Computed values

Q: What does PBEsol give for B2CoPt (Amm2, orthorhombic) (on the lattice of CoNiB2)?
A: The density of electronic states g(E) within roughly 0.2 eV on either side of the Fermi level is 0.344 states/eV per atom and the Fermi velocity averaged over the Fermi surface is 5.021 10⁵ m/s.

Task: estimate the GAM result for ordered Mg0.25Zn0.75O (P-43m, cubic).
Answer: minimum optical phonon frequency ω_min at the Γ point (imaginary modes negative) 152.2 cm^-1

Q: What does rVV10 give for HSTl (P-1, triclinic)?
A: The highest Γ-point phonon frequency of the simulation cell is 4257 cm^-1.

Q: What does AM05 give for CdGaPt2 (P4/mmm, tetragonal)?
A: The density of electronic states g(E) within roughly 0.2 eV on either side of the Fermi level is 0.323 states/eV per atom.

Q: What does r2SCAN give for Cr2Mo3TiV6 (Immm, orthorhombic)?
A: The volume is 13.7 Å³/atom.

Task: estimate the r2SCAN+rVV10 result for ordered Cu2ZnSi0.5Ge0.5S4 (Pm, monoclinic).
Answer: volume 18.0 Å³/atom

Task: estimate the vdW-DF-cx result for AuTa3 (Cmmm, orthorhombic).
Answer: volume 17.4 Å³/atom
In the lab, AuTa3 (Pm-3n) shows a volume of 17.78 Å³/atom (diffraction).

Task: estimate the mBEEF result for ordered Si0.375Ge0.625 (Amm2, orthorhombic) (remark: doubtful: it includes the strain energy of another functional's geometry).
Answer: ΔHf 0.01 eV per atom

Q: What does PBEsol give for Li2Se4SnTh (P2/m, monoclinic) (-2% biaxial strain in the (001) plane)?
A: The calculated minimum direct energy gap is 0.732 eV.

Task: estimate the SevenNet-0 (machine-learned potential) result for Bi2Sr3 (P-3m1, trigonal).
Answer: ΔHf -0.90 eV per atom

Task: estimate the r2SCAN result for GaBiTeSe (Cm).
Answer: highest Γ-point phonon frequency of the simulation cell 137.4 cm^-1 and enthalpy of mixing ΔH_mix from the R-3m end members GaBiTe2 and GaBiSe2 9.704 meV per atom

Q: What does rVV10 give for Pt2S4Te2Zr (P3m1, trigonal)?
A: The density of electronic states g(E) within roughly 0.2 eV on either side of the Fermi level is 0.217 states/eV per atom, the Voigt–Reuss–Hill shear modulus is 26.88 GPa, the Young's modulus (Voigt–Reuss–Hill average) is 66.89 GPa, the second-order elastic constant C11 is 129.2 GPa, the second-order elastic constant C12 is 36.40 GPa and the second-order elastic constant C13 is 22.80 GPa.